NiSSe (#74) was studied in r2SCAN+rVV10, at 300 K with vibrations, where its V(300 K) from r2SCAN with phonon contributions equals 18.31 A^3/atom.
Within r2SCAN, at 300 K with vibrations, Ag4Zn (P213) is found to have a V(300 K) from r2SCAN with phonon contributions of 17.15 A^3/atom.
As measured, Fe2O4Sr (P21/c) has a volume of 14.32 Å³/atom (diffraction). Fe2O4Sr (#4) was studied in r2SCAN, at 300 K with vibrations, where its V(300 K) from r2SCAN with phonon contributions equals 14.87 A^3/atom.
Within r2SCAN, at 300 K with vibrations, O3Pt2Zn (#119) is found to have a V(300 K) from r2SCAN with phonon contributions of 12.65 A^3/atom.
Within r2SCAN, at 300 K with vibrations, Li3Ag2F4 (P3m1) is found to have a V(300 K) from r2SCAN with phonon contributions of 12.02 A^3/atom.
Within r2SCAN, at 300 K with vibrations, CTa3V3 (#227) is found to have a V(300 K) from r2SCAN with phonon contributions of 14.32 A^3/atom.
In the lab, TbNbO4 (C2/c) shows a volume of 12.99 Å³/atom (296 K, diffraction). terbium niobate (TbNbO4) (#13) was studied in r2SCAN, at 300 K with vibrations, where its V(300 K) from r2SCAN with phonon contributions equals 12.43 A^3/atom.
As measured, ZnO (P63mc) has a volume of 11.90 Å³/atom (293 K, diffraction). Within r2SCAN, at 300 K with vibrations, rock-salt zinc oxide is found to have a V(300 K) from r2SCAN with phonon contributions of 9.87 A^3/atom.
In the lab, Co (Fm-3m) shows a volume of 11.13 Å³/atom (291 K, diffraction). Within r2SCAN, at 300 K with vibrations, face-centered cubic cobalt is found to have a V(300 K) from r2SCAN with phonon contributions of 10.94 A^3/atom.
Within r2SCAN, at 300 K with vibrations, Cs4MgBi2 (P21/c) is found to have a V(300 K) from r2SCAN with phonon contributions of 55.50 A^3/atom.
Experiment gives MnNi3 (Pm-3m) a volume of 11.60 Å³/atom (diffraction). Within r2SCAN, at 300 K with vibrations, Cu3Au-type MnNi3 is found to have a V(300 K) from r2SCAN with phonon contributions of 11.31 A^3/atom.
In experiments on WS2 (P63/mmc), the volume is 17.68 Å³/atom (diffraction). Within r2SCAN+rVV10, at 300 K with vibrations, 2H-tungsten disulfide is found to have a V(300 K) from r2SCAN with phonon contributions of 18.47 A^3/atom.